Computed values

- Cu3Au-type PbPt₃: MS-B86bl average volume per atom 16.8 A^3/atom [experiment: volume = 16.71 Å³/atom (diffraction)]
- pyrite-type SiO₂, P = 3 GPa: PET-OMAD-S (machine-learned potential) average volume per atom 7.3 A^3/atom [experiment: SiO2 (P3221) at ambient pressure: volume = 12.56 Å³/atom (diffraction)]
- Zr-W compound Zr₄W in I4/m: EAM (force field) average volume per atom 21.3 A^3/atom
- wurtzite AlP in P6₃mc, P = 1 GPa: PBEsol+D3(BJ) average volume per atom 19.8 A^3/atom